compound & symmetry & case & expt. & functional & remark & ion-clamped dielectric constant \\
\hline
KTaO3 & Pm-3m & - & electronic permittivity 4.3 (single crystal, infrared reflectivity) & DFT (PBEsol) & - & 5.46 \\
Y$_{3}$Fe$_{5}$O$_{12}$ garnet & - & - & electronic permittivity 4.84 (garnet) & PBE+U & - & 5.72 \\
monoclinic LaNbO$_{4}$ & - & - & - & revPBE & - & 4.54 \\
antimonselite (Sb$_{2}$Se$_{3}$) & - & on the r2SCAN+rVV10 structure & electronic permittivity 13.7 (Sb2S3 type, single crystal, in the basal plane, 300 K, infrared reflectivity) & r2SCAN+rVV10 with independent particles and G0W0's gap & - & 14.9 \\
CdCl2-type NiCl$_{2}$ & - & on the r2SCAN+U+rVV10 structure & - & DFT (PBEsol) & on the structure from r²SCAN+U+rVV10 & 5.65 \\
wurtzite GaN & P63mc & - & electronic permittivity 5.35 (wurtzite, high-frequency) & HSEsol & - & 5.09 \\
Ba3ZnSb2O9 & P63/mmc & - & - & r2SCAN meta-GGA & - & 3.94 \\
beta-CdP2 & P43212 & - & CdP2 (tetragonal): electronic permittivity 7.7 (single crystal, along c, 300 K, infrared reflectivity oscillator fit) & revPBE & - & 9.69 \\